Computed values

[r²SCAN] tetragonal Sc5Al2As (space group I4/mcm): volume = 20.6 Å³ per atom
[r²SCAN] tetragonal FePd2Pt (space group P4/mmm): theoretical band gap with spin-orbit coupling = 0.00 eV
[r²SCAN] hexagonal barium vanadium sulfide (space group P63/mmc): net moment = 0.20 μB per atom
[r²SCAN] monoclinic Sr3Pd4Sn4 (space group C2/m): mean Bader basin volume (Sr) = 20.4 Å³, mean Bader basin volume (Pd) = 26.9 Å³, mean Bader basin volume (Sn) = 29.1 Å³
[r²SCAN] tetragonal Y2IrAu3Al4 (space group P-4m2): nearest neighbours (Au–Al) = 2.47 Å, nearest neighbours (Ir–Al) = 2.51 Å, nearest neighbours (Y–Au) = 3.23 Å
[r²SCAN with spin–orbit coupling] tetragonal Sr2GaO3Br (space group P4/nmm): r2SCAN gap with the coupling = 3.04 eV
[r²SCAN] tetragonal NiPd2Pt2 (space group I4/mmm): site moments (Ni) = 1.11 μB, site moments (Pd) = 0.27 μB, site moments (Pt) = 0.38 μB
[r²SCAN] hexagonal Sc2Mn3Rh (space group P63/mmc): energy of formation = -0.39 eV per atom
[r²SCAN] CrMn3Pd12 (space group P4/mmm): states at the Fermi level = 0.89 per eV per atom
[r²SCAN] orthorhombic KCe2CuS4 (space group Cmcm): electron mass (along a) = 0.58 m_e, electron mass (along b) = 1.1 m_e, electron mass (along c) = 4.0 m_e
[r²SCAN with spin–orbit coupling] cubic Ag3AuTe2 (space group I4132): r2SCAN gap with the coupling = 0.24 eV [measured: band gap 0.58 eV (cubic petzite, powder, 300 K, UV-Vis-NIR diffuse reflectance)]
[r²SCAN] monoclinic Cu2ZrSe2S (space group C2/m): elastic constant (C46) = 2.0 GPa
[r²SCAN] tetragonal Y2RhPd3Ga4 (space group P-4m2): field gradient Vzz (Y) = 2.24 ×10²¹ V/m², field gradient's asymmetry (Y) = 0.34, field gradient Vzz (Rh) = 1.70 ×10²¹ V/m², field gradient's asymmetry (Rh) = 0.00
[r²SCAN with spin–orbit coupling] orthorhombic-I hafnia (space group Pbca): valence spin splitting = 0.00 meV, valence spin splitting coefficient α = 0.00 eV Å, conduction spin splitting = 0.00 meV, conduction spin splitting coefficient α = 0.00 eV Å
[r²SCAN] YZrIn2 (space group P4/mmm): permittivity at 633 nm (ε1) = 3.8, permittivity at 633 nm (ε2) = 19
[r²SCAN] cubic TiMnRhPt (space group F-43m): states at Fermi level with spin-orbit coupling = 0.73 per eV per atom, cohesive energy with spin-orbit coupling = 5.33 eV/atom
[r²SCAN+U] NH5VSe2O7 (space group P21/m): quadrupole coupling size (V) = 9.36 MHz, highest NQR line (V) = 2.00 MHz, field gradient Vzz (Se) = -35.7 ×10²¹ V/m², field gradient's asymmetry (Se) = 0.06
[HSE] orthorhombic InP4N7 (space group Pmn21): theoretical least direct gap = 3.79 eV, theoretical band gap with spin-orbit coupling = 3.76 eV
[r²SCAN+rVV10] KLiAl2I8 (space group P-3): electrons per atom (filled shells, K 3p) = 6.0, band centre from the valence band top (filled shells, K 3p) = -13.28 eV, electrons per atom (filled shells, Al 3p) = 1.8, electrons per atom (filled shells, I 5p) = 5.3, band centre from the valence band top (filled shells, I 5p) = -1.33 eV
[r²SCAN] orthorhombic CaGaGe (space group Imm2): interband ε2 (0.5 eV) = 17, interband ε2 (0.75 eV) = 16, interband ε2 (1 eV) = 20, interband ε2 (1.25 eV) = 25, interband ε2 (1.5 eV) = 20, interband ε2 (2 eV) = 14
[r²SCAN with spin–orbit coupling] tetragonal CsCaH2F (space group P4/mmm): valence spin splitting = 0.00 meV, valence spin splitting coefficient α = 0.00 eV Å, conduction spin splitting = 0.00 meV, conduction spin splitting coefficient α = 0.00 eV Å
[r²SCAN] Mg2PtSi2 (space group P4/mbm): mean interband ε2 from 800 to 2500 nm = 13
[r²SCAN] Hf2TiPd2Cu2As4 (space group Pm): mean Bader charge (Hf) = 1.69 e, mean Bader charge (Ti) = 1.40 e, mean Bader charge (Pd) = -0.52 e, mean Bader charge (Cu) = 0.01 e, mean Bader charge (As) = -0.94 e
[r²SCAN] cubic Ba2ZnSn (space group Fm-3m): reflectance (450 nm) = 65 %, reflectance (550 nm) = 65 %, reflectance (633 nm) = 56 %, reflectance (650 nm) = 55 %